DFT results

Task: estimate the hybrid DFT (HSE06) result for a configurationally random alloy of Zn0.5Mg0.5TiO3 (space group R-3).
Answer: calculated band gap 4.9 eV

Q: What does hybrid DFT (HSE06) give for a configurationally random alloy of Cd0.5Zn0.5GeAs2 (space group I-42d)?
A: The calculated band gap is 0.8 eV.

Task: estimate the r²SCAN+rVV10 result for CrGeTe3 (space group R-3).
Answer: calculated band gap 0.6 eV
As measured, it has a band gap of 0.6 eV (indirect, approximate).

Q: What does hybrid DFT (HSE06) give for a configurationally random alloy of (In0.625Sc0.375)2O3 (space group Ia-3)?
A: The calculated band gap is 3.9 eV.

Q: What does hybrid DFT (HSE06) give for a random alloy of Ni0.625Ge0.375O (space group Fm-3m) (remark: The cell didn't keep the structure that is given, since its atoms moved up to 1.1 Å from their sites and it was strained by 5%, so its values are those of a distorted form)?
A: The calculated band gap is 1.7 eV.

Q: What does hybrid DFT (HSE06) give for a random alloy of YV0.5Co0.5O3 (space group Pnma)?
A: The calculated band gap is 2.0 eV.

Q: What does hybrid DFT (HSE06) give for a random alloy of Ca0.25Sr0.75V4O9 (space group P4/n)?
A: The calculated band gap is 4.0 eV.

Q: What does hybrid DFT (HSE06) give for a random alloy of BAs0.969N0.031 (space group F-43m)?
A: The calculated band gap is 1.9 eV.

Task: estimate the hybrid DFT (HSE06) result for a configurationally random alloy of Zr0.938Nb0.062O2 (space group P2_1/c).
Answer: calculated band gap 1.8 eV

Task: estimate the hybrid DFT (HSE06) result for a configurationally random alloy of MgSi0.875Ge0.125P2 (space group I-42d).
Answer: calculated band gap 2.0 eV

Task: estimate the DFT (r2SCAN) result for wilkmanite (Ni3Se4).
Answer: calculated band gap 0.0 eV
When it is measured, the band gap is 0 eV (metallic, no gap).

Q: What does r²SCAN+rVV10 give for NaGa2UBr8 (space group P2/m)?
A: The calculated band gap is 0.1 eV.